Simulation summary

rSCAN gives the (111) surface of vacancy-ordered double perovskite Rb2SnBr6 (Fm-3m) (18.4 Å film) a calculated smallest direct gap of 1.764 eV. GGA-PBEsol gives WZ aluminum arsenide(10-10) surface (6.9 Å film) a calculated smallest direct gap of 1.657 eV. When bulk AlAs (F-43m) is measured, the smallest direct gap is 3.13 eV (Γ point). PBE0@PBE predicts that hexagonal diamond (carbon) has a calculated smallest direct gap of 6.964 eV. In the lab, C (diamond, Fd-3m) shows a smallest direct gap of 7.12 eV (natural diamond, onset of direct absorption, optical absorption). PBE+rVV10L gives sodium lanthanum oxide (I4₁/amd) a calculated smallest direct gap of 3.006 eV. PBE+D3(BJ) gives the (0001) surface of beta-Ge3N4 (P63/m) (7.7 Å film) a calculated smallest direct gap of 0.793 eV. vdW-DF-cx gives Ga₂Al₃Sb₅ (Cm) a calculated smallest direct gap of 0.477 eV. HSE predicts that a 2D sheet of SnSSe (Cm) (1 layer) has a calculated smallest direct gap of 1.654 eV. LDA predicts that a 2D sheet of zirconium disulfide (P6₃/mmc) (2 layers) has a calculated smallest direct gap of 0.955 eV. HSE06@PBE predicts that InGaSe₂ (Pm) has a calculated smallest direct gap of 1.104 eV. HSE06@PBE predicts that antifluorite Mg2Ge (Fm-3m) has a calculated smallest direct gap of 1.724 eV. Experiment gives it a smallest direct gap of 1.64 eV. r2SCAN+D3(BJ) gives the (010) surface of KNa2Cl3 (Immm) (14.8 Å film) a calculated smallest direct gap of 5.785 eV. LDA predicts that copper gallium sulfide(11-20) surface (P3m1) (7.5 Å film) has a calculated smallest direct gap of 1.181 eV. Experimentally, bulk CuGaS2 (chalcopyrite, I-42d) has a band gap of 2.43 eV (300 K). LDA predicts that the (001) surface of MgO (Fm-3m) (4.2 Å film) has a calculated smallest direct gap of 3.478 eV. When bulk MgO (Fm-3m) is measured, the band gap is 7.77 eV. HSE06@PBE predicts that NbNO (I4₁md) has a calculated smallest direct gap of 2.845 eV. In experiments on NbNO (P21/c), the band gap is 2.1 eV (film). GGA-PBE predicts that beta-NaFeO2-type magnesium silicon nitride has a calculated smallest direct gap of 4.633 eV. Experiment gives MgSiN2 (Pna21) a smallest direct gap of 6.35 eV (film, optical transmittance). HSE03 gives WMoS₂Se₂ (Cm) a calculated smallest direct gap of 1.746 eV. When WMoS2Se2 (alloy, P63/mmc) is measured, the optical gap is 1.74 eV (nanostructure, UV-Vis absorbance). GGA-PBEsol predicts that the (010) surface of baddeleyite-type TiO2 (P21/c) (7.3 Å film) has a calculated smallest direct gap of 1.913 eV. In experiments on bulk TiO2 (anatase, I41/amd), the smallest direct gap is 3.5 eV. GGA-PBE predicts that Li₂Zn₂PAs(11-20) surface (R3m) (8.3 Å film) has a calculated smallest direct gap of 1.153 eV. HSE06@PBE gives CdZnSe₂(11-20) surface (P3m1) (8.3 Å film) a calculated smallest direct gap of 2.658 eV. In experiments on bulk CdZnSe2 (alloy, F-43m), the band gap is 2.1 eV (experimental value quoted from Adachi's 2009 compilation). PBE0+D3(BJ) predicts that Y₂ScInN₄(1 0 0) surface (I-4m2) (9.6 Å film) has a calculated smallest direct gap of 2.761 eV. PBE0@PBE gives a sheet of Mo2S3Se (C2/m) (1 layer) a calculated smallest direct gap of 2.908 eV. HSE gives 2H-aluminum phosphide(11-20) surface (3.9 Å film) a calculated smallest direct gap of 3.221 eV. In the lab, bulk AlP (cubic, F-43m) shows a smallest direct gap of 3.6 eV (4.2 K, at Γ point). vdW-DF-C09 gives a 2D sheet of bismuth telluride (R-3m) (3 layers) a calculated smallest direct gap of 0.496 eV. In the lab, bulk Bi2Te3 (R-3m) shows a smallest direct gap of 0.18 eV. HSE06@PBE predicts that sodium bismuth sulfide(0 1 0) surface (Fdd2) (11.6 Å film) has a calculated smallest direct gap of 1.358 eV. In experiments on NaBiS2 (alloy, Fm-3m), the band gap is 1.4 eV (nanostructure, optical absorption).